{"compound": "ScAl₂N₃", "space_group": "I4̄m2, no. 119", "method": "HSE06 hybrid DFT", "calculated smallest direct gap [eV]": 3.691}
{"compound": "zinc blende aluminum phosphide", "space_group": "F4̄3m, no. 216", "system": "pressurized to 4 GPa", "method": "GW (G0W0 from LDA)", "calculated smallest direct gap [eV]": 4.389, "experiment": "AlP (zincblende, F-43m) at ambient pressure: smallest direct gap = 3.62 eV (298 K)"}
{"compound": "B₂NP", "space_group": "P3m1, no. 156", "system": "under uniaxial strain of +2.4% in the [11̄00] direction, other dimensions fixed", "method": "HSE06@PBE", "calculated smallest direct gap [eV]": 1.577}
{"compound": "zinc blende aluminum arsenide", "system": "pressurized to 4 GPa", "method": "GW (G0W0 from PBE)", "calculated smallest direct gap [eV]": 3.402, "experiment": "AlAs (zincblende, F-43m) at ambient pressure: smallest direct gap = 3.03 eV (300 K, excitonic gap, high impurity content, photoluminescence)"}
{"compound": "barium carbonate", "space_group": "R3m, no. 160", "system": "+4.5% [0001] uniaxial strain", "method": "DFT (PBEsol)", "calculated smallest direct gap [eV]": 4.487}
{"compound": "InGaN2", "space_group": "P-4m2", "system": "-2% biaxial strain in the (110) plane", "method": "r2SCAN meta-GGA", "calculated smallest direct gap [eV]": 0.672, "experiment": "In0.5Ga0.5N (alloy, wurtzite, P63mc): band gap = 1.75 eV (film, 295 K, optical absorption)"}
{"compound": "ordered Ge₀.₅Si₀.₅O₂", "space_group": "Cmmm, no. 65", "method": "DFT (PBEsol)", "remark": "doubtful", "calculated smallest direct gap [eV]": 3.119}
{"compound": "cubic cadmium sulfide", "space_group": "F4̄3m, no. 216", "system": "under uniaxial strain of +3.6% in the [111] direction, other dimensions fixed", "method": "rSCAN", "calculated smallest direct gap [eV]": 1.265, "experiment": "unstrained CdS (zincblende, F-43m): band gap = 2.4 eV (300 K, direct)"}
{"compound": "MgZnSe2", "space_group": "R-3m", "system": "-1.2% uniaxial strain along [0001]", "method": "HSE06@PBE", "calculated smallest direct gap [eV]": 1.499}
{"compound": "Na2O", "space_group": "Fm-3m", "method": "GW (G0W0 from PBE)", "calculated smallest direct gap [eV]": 3.661}
{"compound": "BaTiF6", "space_group": "R-3m", "system": "on the lattice of BaGeF6", "method": "B3LYP", "calculated smallest direct gap [eV]": 6.867}
{"compound": "hexagonal lanthanum oxysulfide", "space_group": "P3̄m1, no. 164", "system": "pressurized to 8 GPa", "method": "HSE06@PBE", "calculated smallest direct gap [eV]": 5.002}
{"compound": "ZnAl2O4 spinel", "space_group": "Fd-3m", "system": "at 6 GPa", "method": "HSE06@PBE", "calculated smallest direct gap [eV]": 6.201}
{"compound": "TiSiC2", "space_group": "P-4m2", "method": "r2SCAN meta-GGA", "calculated smallest direct gap [eV]": 0.829}
{"compound": "delafossite AgInO2", "space_group": "R-3m", "system": "+1% biaxial strain in the (0001) plane", "method": "DFT (PBE)", "calculated smallest direct gap [eV]": 0.901, "experiment": "unstrained AgInO2 (3-layer polytype, R-3m): smallest direct gap = 3.0 eV (powder, diffuse reflectance)"}
{"compound": "rock salt cesium fluoride", "space_group": "Fm3̄m, no. 225", "system": "pressurized to 4 GPa", "method": "r2SCAN meta-GGA", "calculated smallest direct gap [eV]": 6.013}
{"compound": "α-GeTe", "space_group": "R3m", "method": "DFT (PBE)", "calculated smallest direct gap [eV]": 0.772}
{"compound": "CuAu-ordered GaP₀.₅As₀.₅", "system": "(001)-plane biaxial strain: +0.75%", "method": "r2SCAN meta-GGA", "calculated smallest direct gap [eV]": 1.453, "experiment": "GaP0.5As0.5 (alloy, F-43m): smallest direct gap = 2.04 eV (polycrystal, 1e+17 carriers per cm³, 300 K, electroreflectance)"}
{"compound": "zinc blende Si₀.₅Ge₀.₅", "system": "+1% equibiaxial strain in (001), other strain components zero", "method": "HSE06 hybrid DFT", "calculated smallest direct gap [eV]": 2.358}
{"compound": "antifluorite lithium selenide", "system": "pressurized to 6 GPa", "method": "PBE+D3", "calculated smallest direct gap [eV]": 4.181}
{"compound": "Pb2MgS2Se", "space_group": "P-3m1", "system": "on the lattice of Pb2CdS2Se", "method": "DFT (PBEsol)", "calculated smallest direct gap [eV]": 0.651}
{"compound": "LiHgN", "space_group": "F4̄3m, no. 216", "method": "B3LYP", "remark": "doubtful: the k-mesh, or the interpolation on it, may be too coarse", "calculated smallest direct gap [eV]": 0.407}
{"compound": "ordered Sc₀.₅Al₀.₅N", "space_group": "R3m, no. 160", "system": "-0.8% [11̄00] uniaxial strain", "method": "DFT-LDA", "calculated smallest direct gap [eV]": 3.086}
{"compound": "zinc-blende GaAs", "space_group": "F-43m", "system": "-2% biaxial strain in the (001) plane", "method": "HSE06 hybrid DFT", "calculated smallest direct gap [eV]": 1.507, "experiment": "unstrained GaAs (sphalerite, F-43m): band gap = 1.43 eV (at Γ)"}
{"compound": "rock salt lead selenide", "method": "r2SCAN meta-GGA", "calculated smallest direct gap [eV]": 0.671, "experiment": "smallest direct gap = 0.29 eV (rocksalt, 300 K)"}
{"compound": "ordered Cd₀.₅Zn₀.₅Se", "space_group": "P4̄m2, no. 115", "system": "-3% [001] uniaxial strain", "method": "WC", "calculated smallest direct gap [eV]": 0.748, "experiment": "unstrained Cd0.5Zn0.5Se (alloy, F-43m): band gap = 2.1 eV (experimental value quoted from Adachi's 2009 compilation)"}
{"compound": "BaHI", "space_group": "P4/nmm", "system": "on the lattice of BaFI", "method": "HSE06@PBE", "calculated smallest direct gap [eV]": 3.435}
{"compound": "rutile germanium dioxide", "space_group": "P4₂/mnm, no. 136", "system": "(001)-plane biaxial strain: +1%", "method": "DFT (PBE)", "calculated smallest direct gap [eV]": 1.547, "experiment": "unstrained GeO2 (rutile, P42/mnm): band gap = 4.68 eV"}
{"compound": "BeZnSeTe", "space_group": "R3m, no. 160", "system": "(0001)-plane biaxial strain: -1%", "method": "DFT (PBEsol)", "calculated smallest direct gap [eV]": 1.458}
{"compound": "rock salt silver bromide", "system": "pressurized to 6 GPa", "method": "HSE06 hybrid DFT", "calculated smallest direct gap [eV]": 4.189, "experiment": "AgBr (phase not stated) at ambient pressure: smallest direct gap = 4.44 eV (4.2 K, exciton peak plus binding energy, optical absorption)"}
{"compound": "antifluorite Na2Se", "space_group": "Fm-3m", "system": "+1% biaxial strain in the (111) plane", "method": "GW (G0W0 from PBE)", "calculated smallest direct gap [eV]": 3.477}
{"compound": "rock-salt LiBr", "space_group": "Fm-3m", "method": "DFT (PBE)", "calculated smallest direct gap [eV]": 4.916, "experiment": "band gap = 7.6 eV (NaCl structure)"}